Q: What does DFT (PBE) give for Nb4TiC2N3 [No. 187]?
A: The V/N is 11.0 Å3/atom.

Task: estimate the DFT (PBEsol) result for SrCl2 [No. 58] (remark: doubtful: two programs disagree under PBEsol).
Answer: V/N 32.5 Å3/atom
Measurements on SrCl2 (Fm-3m) find a volume of 28.30 Å³/atom (diffraction).

Q: What does r2SCAN meta-GGA give for ordered Ge0.5Si4.5C [No. 8] ((010) biaxial strain, ε = -3%)?
A: The V/N is 15.9 Å3/atom.

Task: estimate the SevenNet-0 (machine-learned potential) result for CoPdNi [P3m1].
Answer: V/N 12.6 Å3/atom